{"compound": "F-43m GaSb(110) on Fdd2 Au2O3(010)", "method": "r2SCAN+rVV10", "work of separation [J/m²]": 2.68, "shortest film–substrate distance [Å]": 1.88, "interface dipole (ID) [eV]": -1.83}
{"compound": "P-3m1 BaMg2P2(10-11) on Pm-3m SrZrO3(100)", "method": "r2SCAN+rVV10", "work of separation [J/m²]": 1.41, "shortest film–substrate distance [Å]": 2.21, "interface dipole (ID) [eV]": 0.336}
{"compound": "P21/m PbTi3O7(001) on F-43m GaP(111)A, fit 3", "method": "r2SCAN+rVV10 with HSE06 band edges", "valence band offset of PbTi₃O₇ with respect to GaP [eV]": -0.766, "conduction band offset of PbTi₃O₇ with respect to GaP [eV]": 0.308}
{"compound": "ZnSe₂(110) covered by CuAl(112̄)", "method": "r2SCAN+rVV10", "remark": "this method failed a lab check: work of separation", "work of separation [J/m²]": 1.73}
{"compound": "Cu(111)/Si(110) Schottky contact, fit 4", "method": "r2SCAN+rVV10 with HSE06 band edges", "remark": "this method failed a lab check: a barrier's change between two metals on one substrate", "Schottky barrier Φn [eV]": 0.641, "Schottky barrier Φp [eV]": 0.475, "experimental value": "Cu on Si: Schottky barrier for electrons 0.58 eV (298 K, n-type, zero bias), Schottky barrier for holes 0.46 eV (p-type, etched surface)"}
{"compound": "TaN(101̄0) (tungsten carbide structure) with a Sn(100) overlayer", "method": "r2SCAN+rVV10", "work of separation [J/m²]": 0.960, "W_adh (upper limit 2 × metal surface energy) [J/m²]": 0.963, "equilibrium wetting angle θeq [degrees]": 51.6, "equilibrium interfacial distance d0 [Å]": 2.36}
{"compound": "GaAs(110)/CrN(100) junction", "method": "r2SCAN+rVV10 with HSE06 band edges", "valence band offset of GaAs with respect to CrN [eV]": 0.275, "conduction band offset of GaAs with respect to CrN [eV]": -0.0378}
{"compound": "P-4m2 AlInAs2(100) [zincblende (110)] on Fd-3m MgSc2S4(110)", "method": "r2SCAN+rVV10", "work of separation [J/m²]": 0.892, "shortest film–substrate distance [Å]": 2.25, "interface dipole (ID) [eV]": 0.322}
{"compound": "palmierite-type Ba₃V₂O₈", "method": "QSGW with the vertex", "bandgap Eg (QSGW + vertex) [eV]": 6.65, "minimum direct band gap from QSGW with vertex corrections [eV]": 6.82, "experimental value": "band gap 3.8 eV (powder, diffuse reflectance), optical gap 4.0 eV (rhombohedral, fundamental absorption boundary, optical absorption)"}
{"compound": "Pnma Ru2Si(010) on F-43m ZrCoBi(110)", "method": "r2SCAN+rVV10", "shortest film–substrate distance [Å]": 2.41, "interface dipole (ID) [eV]": 1.23}
{"compound": "monolayer In2Se3-tet stacked on monolayer CdI₂", "method": "HSE06 with r2SCAN's spin-orbit shift", "theoretical energy gap of CdI₂ [eV]": 3.12, "theoretical energy gap of In₂Se₃-tet [eV]": 1.50}
{"compound": "monolayer ZrNBr stacked on monolayer SnS₂", "method": "r2SCAN+rVV10", "areal binding energy [meV/Å²]": 12.9, "interlayer distance d [Å]": 3.46, "interfacial dipole shift [eV]": -0.0396}
{"compound": "Ag(110)/CuAlTe₂(110) Schottky contact", "method": "r2SCAN+rVV10 with HSE06 band edges", "remark": "this method failed a lab check: a barrier's change between two metals on one substrate", "Schottky barrier Φn [eV]": 1.43, "Schottky barrier Φp [eV]": 0.682}
{"compound": "P6/mmm YCu5(10-10) on Fm-3m TaN(100), fit 2", "method": "r2SCAN+rVV10", "work of separation [J/m²]": 2.52, "shortest film–substrate distance [Å]": 2.09, "contact potential Vc [eV]": 0.428}
{"compound": "NaBr(100)/MgAl₂C₂(0001) junction", "method": "r2SCAN+rVV10 with HSE06 band edges", "valence band offset of NaBr with respect to MgAl₂C₂ [eV]": -2.80, "conduction band offset of NaBr with respect to MgAl₂C₂ [eV]": 0.00826}
{"compound": "Ag₂F(011̄1)/FeSi₂(110) Schottky contact", "method": "r2SCAN+rVV10 with HSE06 band edges", "remark": "this method failed a lab check: a barrier's change between two metals on one substrate", "Schottky barrier Φn [eV]": 1.34, "Schottky barrier Φp [eV]": 0.281}